Within DFT (PBEsol), K4CdCl6 (space group R-3c) (-1.5% biaxial strain in the (0001) plane) is found to have a cell volume per atom of 27.4 Å³ per atom. When unstrained K4CdCl6 (R-3c) is measured, the volume is 28.41 Å³/atom (diffraction). Within rVV10, C4Te6 (space group P21/c) (at 4 GPa) is found to have a cell volume per atom of 23.6 Å³ per atom. Ba3MnSb2O6 (space group P-3m1, #164) (under 9 GPa) was studied in DFT (PBEsol), where its cell volume per atom equals 15.2 Å³ per atom. NpCuPO (space group P4/nmm, #129) (+2.4% uniaxial deformation along [001]) was studied in DFT (r2SCAN), where its cell volume per atom equals 14.9 Å³ per atom. Experimentally, unstrained NpCuPO (P4/nmm) has a volume of 14.57 Å³/atom (100 K, diffraction).